{"formula": "tetragonal Co₃Nb₂RuSi₄", "sg": "P4̄m2, No. 115", "case": "P = 15 GPa", "xc": "PBEsol", "volume [Å³/atom]": 12.3}
{"formula": "CrB-type niobium monoboride", "sg": "Cmcm, No. 63", "case": "+0.75% (001) biaxial strain", "xc": "r2SCAN", "volume [Å³/atom]": 11.5, "measured": "unstrained NbB (Cmcm): volume = 11.39 Å³/atom (diffraction)"}
{"formula": "tetragonal Al₄Fe₅Si", "sg": "P4/mmm, No. 123", "xc": "PET-OMat-S (machine-learned potential)", "volume [Å³/atom]": 11.6}
{"formula": "ZrAl5C4", "sg": "P3m1", "xc": "LDA", "volume [Å³/atom]": 12.3}
{"formula": "monoclinic CuLa₄O₇", "sg": "C2/m, No. 12", "case": "P = 20 GPa", "xc": "PET-OMat-S (machine-learned potential)", "volume [Å³/atom]": 13.5}
{"formula": "tetragonal Ta₂O₅ (ditantalum pentoxide)", "sg": "I4/mmm, No. 139", "xc": "PBEsol", "volume [Å³/atom]": 14.1, "measured": "Ta2O5 (Pmmm): volume = 12.73 Å³/atom (diffraction)"}
{"formula": "monoclinic HfSnW₂", "sg": "P2₁/m, No. 11", "xc": "PBEsol", "volume [Å³/atom]": 18.3}
{"formula": "orthorhombic AgAu₄Ga", "sg": "Cmmm, No. 65", "xc": "PBEsol", "volume [Å³/atom]": 16.8}
{"formula": "trigonal Cu₅NiRh₄", "sg": "P3m1, No. 156", "case": "-0.5% (0001) biaxial strain", "xc": "PBEsol", "volume [Å³/atom]": 12.3}
{"formula": "Na3Mn2BiO6", "sg": "C2", "case": "+1.5% biaxial strain in the (001) plane", "xc": "r2SCAN", "volume [Å³/atom]": 12.5}
{"formula": "orthorhombic CCoCrFeY", "sg": "Pmmm, No. 47", "case": "-1.5% (001) biaxial strain", "xc": "PET-OMat-S (machine-learned potential)", "volume [Å³/atom]": 12.3}
{"formula": "SnTi3C2Se2", "sg": "P3m1", "xc": "PBEsol", "volume [Å³/atom]": 14.8}